Formula & Symmetry & Case & Functional & Remark & Result & measured \\
\hline
Ti$_2$HfS$_4$Se$_2$ & Cm & - & r²SCAN+D3(BJ) & - & calculated density 4.901 g/cm³; mean distance to the closest neighbouring atom 2.464 Å; lattice constant a 18.32 Å; cell length b 3.528 Å; c lattice constant 5.877 Å; conventional-cell β 90.11 deg & - \\
YZr$_2$Rh$_4$Zn & R$\bar{3}$m & - & r2SCAN & - & calculated density 9.062 g/cm³; mean distance to the closest neighbouring atom 2.714 Å; lattice constant a 4.560 Å; c lattice constant 22.84 Å; avg. NN distance at the Y site (8 neighbors) 2.844 Å & - \\
MgTaPtAu & P4/nmm & - & r2SCAN & - & calculated density 14.84 g/cm³; mean distance to the closest neighbouring atom 2.775 Å & - \\
Ti5W & Amm2 & - & r2SCAN & - & calculated density 6.943 g/cm³; mean distance to the closest neighbouring atom 2.760 Å; lattice constant a 4.468 Å; cell length b 3.244 Å; c lattice constant 13.97 Å; avg. NN distance at the W site (12 neighbors) 2.873 Å & - \\
Ti8Pb & I4/mmm & - & r2SCAN & - & calculated density 6.060 g/cm³; mean distance to the closest neighbouring atom 2.825 Å; lattice constant a 9.076 Å; c lattice constant 3.926 Å; avg. NN distance at the Pb site (12 neighbors) 3.009 Å & - \\
Cu$_6$PbWSe$_8$ & F$\bar{4}$3m & - & r2SCAN & - & calculated density 6.338 g/cm³; mean distance to the closest neighbouring atom 2.427 Å; lattice constant a 11.37 Å; avg. NN distance at the Pb site (4 neighbors) 2.671 Å & - \\
Sc$_4$W$_3$S & Cmmm & - & r2SCAN & - & calculated density 8.299 g/cm³; mean distance to the closest neighbouring atom 2.614 Å; lattice constant a 9.634 Å; cell length b 10.75 Å; c lattice constant 2.949 Å; avg. NN distance at the W site (6 neighbors) 2.850 Å & - \\
Fe$_2$PtGa$_3$ & P4/mmm & - & PBEsol & - & calculated density 11.27 g/cm³; mean distance to the closest neighbouring atom 2.500 Å; lattice constant a 2.940 Å; c lattice constant 8.795 Å; avg. NN distance at the Fe site (8 neighbors) 2.484 Å & - \\
La6GdSe8 & Fm-3m & -3.6% biaxial strain in the (001) plane & PBEsol & - & calculated density 6.681 g/cm³; mean distance to the closest neighbouring atom 2.889 Å; d$_{min}$(La–first shell) 2.888 Å; maximum distance from La to its first-shell neighbors 3.021 Å; out-of-plane strain normal to (001) 0.839 % & - \\
zinc-blende CdSe & F-43m & - & PBEsol & - & calculated density 5.626 g/cm³; mean distance to the closest neighbouring atom 2.637 Å; lattice constant a 6.091 Å; avg. NN distance at the Cd site (4 neighbors) 2.637 Å & density = 5.74 g/cm³ (zincblende, 300 K), a = 6.078 Å (zinc blende, parallel to surface, X-ray diffraction) \\
Zr$_4$RhCu & Cmmm & - & r2SCAN & - & calculated density 7.619 g/cm³; mean distance to the closest neighbouring atom 2.847 Å; lattice constant a 4.644 Å; cell length b 10.77 Å; c lattice constant 4.632 Å; avg. NN distance at the Zr site (13 neighbors) 3.098 Å & - \\
VC & P6$_3$/mmc & wurtzite starting geometry & PBEsol & - & calculated density 5.052 g/cm³; mean distance to the closest neighbouring atom 1.983 Å; lattice constant a 3.434 Å; c lattice constant 4.052 Å; minimum distance from V to any other atom 1.983 Å & VC (Fm-3m): density = 5.77 g/cm³ (specific gravity) \\
MgGeP$_2$ & Amm2 & - & r2SCAN & - & calculated density 2.944 g/cm³; mean distance to the closest neighbouring atom 2.352 Å; lattice constant a 8.057 Å; cell length b 7.904 Å; c lattice constant 11.26 Å & MgGeP2 (sphalerite, F-43m): density = 2.92 g/cm³ (298 K, X-ray) \\
Pd$_3$Sn & P6$_3$/mmc & - & r2SCAN & - & calculated density 11.30 g/cm³; mean distance to the closest neighbouring atom 2.821 Å; lattice constant a 5.691 Å; c lattice constant 4.588 Å; avg. NN distance at the Pd site (12 neighbors) 2.833 Å & - \\
Au$_2$SnP$_2$ & P$\bar{3}$m1 & - & r2SCAN & - & calculated density 9.740 g/cm³; mean distance to the closest neighbouring atom 2.596 Å; lattice constant a 3.946 Å; avg. NN distance at the Au site (7 neighbors) 2.727 Å & - \\
TaO$_2$ & I4$_1$/a & - & r2SCAN & - & calculated density 10.07 g/cm³; mean distance to the closest neighbouring atom 1.972 Å; lattice constant a 13.75 Å; c lattice constant 5.946 Å; avg. NN distance at the Ta site (6 neighbors) 2.059 Å & a = 13.32, c = 6.12 Å (diffraction); TaO2 (tetragonal, P42/mnm): density = 10 g/cm³ (298 K) \\
Fe$_3$Mn$_2$PdNi$_6$ & Pmm2 & - & PBEsol & doubtful & calculated density 9.164 g/cm³; mean distance to the closest neighbouring atom 2.466 Å; lattice constant a 3.514 Å; cell length b 3.554 Å; c lattice constant 10.68 Å; avg. NN distance at the Mn site (12 neighbors) 2.487 Å & - \\
SbInF6 & R-3 & - & r2SCAN & - & calculated density 4.560 g/cm³; mean distance to the closest neighbouring atom 2.102 Å; lattice constant a 5.387 Å; c lattice constant 15.24 Å; avg. NN distance at the Sb site (6 neighbors) 2.189 Å & - \\
LaZnAlGaSn & P4mm & - & r2SCAN & - & calculated density 6.308 g/cm³; mean distance to the closest neighbouring atom 2.726 Å; lattice constant a 4.537 Å; c lattice constant 21.47 Å; avg. NN distance at the Sn site (5 neighbors) 2.754 Å & - \\
C$_3$Br$_5$AuClN & P2$_1$/m & - & HSE06+D3 & doubtful: the cell's symmetry or starting geometry may have kept it from a lower structure & calculated density 3.864 g/cm³; lattice constant a 6.664 Å; cell length b 9.906 Å; c lattice constant 9.072 Å; conventional-cell β 101.8 deg & - \\
In$_3$TiSn$_2$O$_6$ & C2/c & - & r2SCAN & - & calculated density 6.620 g/cm³; mean distance to the closest neighbouring atom 2.114 Å; lattice constant a 13.28 Å; cell length b 9.760 Å; c lattice constant 5.671 Å; conventional-cell β 97.84 deg & - \\
Au2AlFeO4 & R-3m & - & r2SCAN & - & calculated density 9.582 g/cm³; mean distance to the closest neighbouring atom 2.001 Å; lattice constant a 2.965 Å; c lattice constant 36.94 Å; avg. NN distance at the Fe site (6 neighbors) 2.017 Å & - \\
ordered SrTe$_{0.5}$Se$_{0.5}$S & Pm, no. 6 & - & rev-vdW-DF2 & - & calculated density 4.411 g/cm³; mean distance to the closest neighbouring atom 2.679 Å; lattice constant a 4.257 Å; cell length b 4.121 Å; c lattice constant 9.587 Å; conventional-cell β 93.53 deg & - \\
SiO2 & Ama2 & - & r2SCAN & - & calculated density 2.182 g/cm³; mean distance to the closest neighbouring atom 1.611 Å; lattice constant a 8.311 Å; cell length b 8.812 Å; c lattice constant 4.994 Å; avg. NN distance at the Si site (4 neighbors) 1.612 Å & SiO2 (phase not stated): density = 2.65 g/cm³ (crystalline) \\